* TlCaI3 [P21/m]: HISS+SOC calculated minimum vertical band gap 3.986 eV
* ZnCdS2(110) surface [I-42d], slab thickness = 4.0 Å: DFT-HSE06 calculated minimum vertical band gap 3.463 eV
* Rb4SSe(101) surface [P4/mmm], slab thickness = 13.5 Å: MS0 calculated minimum vertical band gap 2.223 eV
* LaAs2 (lanthanum diarsenide) [P21/c], (001) slab, slab thickness = 10.2 Å: DFT-HSE06 calculated minimum vertical band gap 0.929 eV
* InGaSe2 [Pmm2], sheet, 1 layer: HSE06+D3 calculated minimum vertical band gap 2.613 eV
* CdRb2O2(001) surface [Pbcn], slab thickness = 12.6 Å: DFT-r2SCAN calculated minimum vertical band gap 1.649 eV
* TeO3 (tellurium trioxide) [C2/m], isolated sheet, 1L nanosheet: GW (G0W0@PBEsol) calculated minimum vertical band gap 6.445 eV
* Pt2SSe3 [Cm], isolated sheet, 2-layer-thick film: HSEsol calculated minimum vertical band gap 1.419 eV
* RbVO3 (rubidium metavanadate) [Pbcm], (010) slab, slab thickness = 17.0 Å: DFT-HSE06 calculated minimum vertical band gap 4.442 eV [experiment: bulk RbVO3 (Pbcm): band gap 3.1 eV (powder, 295 K, diffuse reflectance)]
* ZnSrCl4(001) surface [I41/a], slab thickness = 3.6 Å: DFT-HSE06 calculated minimum vertical band gap 6.061 eV
* ReWTaS6 [Cm], isolated sheet, 3-layer-thick film: HSE06+D3(BJ) calculated minimum vertical band gap 1.794 eV
* InNbO4 (indium niobate) [C2/m]: HISS calculated minimum vertical band gap 6.295 eV
* HfSSe [C2/m], isolated sheet, 2-layer-thick film: HISS calculated minimum vertical band gap 1.887 eV, orientationally averaged effective hole mass (harmonic average) 0.220 m0
* Mo2Se3Te [C2/m], isolated sheet, 2-layer-thick film: rVV10 calculated minimum vertical band gap 1.189 eV [experiment: Mo2Se3Te (alloy, P63/mmc): optical gap 1.42 eV (1 layer, photoluminescence peak)]
* Li2HCl(11-20) surface [R-3m], slab thickness = 8.3 Å: DFT (LDA) calculated minimum vertical band gap 3.305 eV
* NH4At(110) surface [P-43m], slab thickness = 6.2 Å: HISS calculated minimum vertical band gap 3.698 eV